Calculated properties

## CrMnSb2O8 in Cmmm, no. 65, neutral Cr_{Sb}, 24-atom cell
DFT-HSE06 results
remark: not the ground state
calculated HOMO-LUMO gap: 0.030 eV
total magnetization of the cell: 15 μ_B
maximum local spin moment: 3.496 μ_B

## AgGaSTe(010) slab in Cc, no. 9, 8.4 Å film
HISS results
electron affinity χ: 3.6 eV

## YGe2 (yttrium germanide) in Fddd, no. 70
DFT-PBEsol results
DOS near EF (about ±0.4 eV): 0.354 states/eV per atom

## Ba-Mg-Ag compound Ba3MgAg2 in P4/mmm, no. 123, neutral V_{Ag}, 24-atom cell, from the pure elements
DFT-r2SCAN results
defect formation enthalpy ΔHf: 0.5 eV

## ordered Hf0.2Zr0.8Se2 in C2/m, no. 12, neutral V_{Se} (site 3 of 5), 30-atom cell
DFT (LDA) results
remark: doubtful: the moment doesn't fit the electron count, so bands are partly filled on this k-mesh
total magnetization of the cell: 0.802 μ_B
maximum local spin moment: 0.229 μ_B

## Hf-Ti-Zr-Ga compound HfTiZr4Ga4 in P4/m, no. 83
DFT (LDA) results
remark: doubtful: it includes the strain energy of another functional's geometry
enthalpy of formation: -0.5 eV per atom

## CoGeO3(001) slab in C2/c, no. 15, 4.9 Å film
DFT-PBEsol results
maximum local spin moment: 2.448 μ_B

## La2FeAlO6 (lanthanum iron aluminum oxide) in I4/m, no. 87, (100) slab, 10.8 Å film
WC results
remark: not the ground state
calculated bandgap: 0.3 eV

## BaAu2SiSe4 in I222, no. 23
DFT-HSE06 results
calculated largest gap near EF: 1.581 eV
calculated HOMO-LUMO gap: 1.581 eV

## Mg-La compound Mg4La3 in I4/mmm, no. 139, neutral La_{i}, 35-atom cell
DFT-HSE06 results
DOS near EF (about ±0.4 eV): 0.663 states/eV per atom

## NaS (sodium sulfide) in I4/mmm, no. 139
MACE-MPA-0 (machine-learned potential) results
average volume per atom: 29 A^3/atom
measured: NaS (R-3m): volume = 26.23 Å³/atom (diffraction)

## NaSO2Br in P21/m, (010) surface, 5.5 Å film
DFT-HSE06 results
calculated bandgap: 2.8 eV

## Ag-Ga-Al compound AgGa2Al5 in C2/m, no. 12, neutral V_{Ga}, 32-atom cell
DFT-PBEsol results
DOS near EF (about ±0.4 eV): 0.370 states/eV per atom

## SnS2 (tin sulfide) in I41/amd, no. 141
evGW0@r2SCAN results
calculated largest gap near EF: 2.290 eV
calculated HOMO-LUMO gap: 2.290 eV
measured: SnS2 (P-3m1): band gap = 2.31 eV

## Ni-Ag-In compound Ni2AgIn in P-6m2, no. 187
optB88-vdW results
DOS near EF (about ±0.4 eV): 0.935 states/eV per atom

## Y-Pd-Ag compound Y3PdAg2 in P-3m1, no. 164, (11-20) slab, 7.5 Å film
HSEsol results
remark: doubtful: it includes the strain energy of another functional's geometry
surface energy: 1.1 J/m²

## SrFeRhAs2 (strontium iron rhodium arsenide) in I-4m2, no. 119, (100) slab, 4.0 Å film
DFT-r2SCAN results
average nearest-neighbor distance ⟨dNN⟩: 2.527 angstrom
slab thickness between the outermost nuclei: 3.841 angstrom
shortest interatomic distance: 2.349 angstrom

## Fe-Ru-Mg-Ga compound Fe2Ru4MgGa in P4/mmm, no. 123
DFT-r2SCAN results
magnetization M: 0.7 μB/atom

## K2CaBr4 (potassium calcium bromide) in C2/m, no. 12
DFT-r2SCAN results
remark: doubtful
harmonic mean of the directional hole effective masses: 1.438 m0

## Ga3Al3N4P2 in P3m1, no. 156, neutral V_{N} (site 3 of 4), 36-atom cell
r2SCAN+D3(BJ)-ATM results
DOS near EF (about ±0.4 eV): 0.111 states/eV per atom

## Ni-Cu-Al compound NiCu2Al2 in Cm, no. 8, (010) slab, 7.1 Å film
DFT-r2SCAN results
remark: doubtful
DOS near EF (about ±0.2 eV): 0.324 states/eV per atom

## In2GaSb3 (indium gallium antimonide) in P21, no. 4, neutral V_{In} (site 2 of 2), 24-atom cell, from the pure elements
PBEsol+D3 results
remark: doubtful: it includes the strain energy of another functional's geometry
defect formation enthalpy ΔHf: 2.4 eV

## Ba-Ag-Pb compound BaAgPb6 in P4/mmm, no. 123
DFT-PBEsol results
DOS near EF (about ±0.4 eV): 0.400 states/eV per atom

## CaLaIrCu in Amm2, (110) surface, 8.6 Å film
r2SCAN+SOC results
E_vac − EF: 3.1 eV

## GaAl2N2As in P1, neutral Al-on-As antisite (site 2 of 2), 24-atom cell
DFT-r2SCAN results
DOS near EF (about ±0.4 eV): 0.097 states/eV per atom

## ScBiTe3 (scandium bismuth telluride) in R3m, no. 160, ultrathin sheet, 2 layers
rev-vdW-DF2 results
remark: doubtful
valence band maximum below the vacuum level: 6.0 eV

## Y3Cu2Zn4 in C2/m, (001) surface, 22.7 Å film
r2SCAN+SOC results
DOS near EF (about ±0.2 eV): 0.754 states/eV per atom

## Cs4Fe2O5 (cesium iron oxide) in C2/c, no. 15, Mg_{Fe}, 1 in 8
DFT-r2SCAN results
remark: not the ground state
unit-cell parameter a: 7.441 angstrom
unit-cell edge length b: 18.17 angstrom
c: 7.709 angstrom
mean distance between the dopant and its 4 nearest neighbours: 1.982 angstrom
relative change in volume per atom: -0.054 %

## D024 TiPt3, Cu_{Pt} (site 2 of 2), 1 in 24
DFT-HSE06 results
remark: doubtful: it includes the strain energy of another functional's geometry
substitution energy E_sub: 0.8 eV

## Mg-Mo-Pd compound MgMoPd6 in P4/mmm, no. 123, neutral V_{Mg}, 32-atom cell, from the pure elements
r2SCAN+SOC results
remark: doubtful: it includes the strain energy of another functional's geometry
defect formation enthalpy ΔHf: 3.0 eV

## H6CoN2Cl2 in Imma, no. 74, neutral N_{Cl}, 44-atom cell
DFT-r2SCAN results
total magnetization of the cell: 8 μ_B
maximum local spin moment: 2.489 μ_B

## Ag in Fm-3m
SCC-DFTB (tight binding) results
average volume per atom: 19 A^3/atom
measured: volume = 17.06 Å³/atom (diffraction)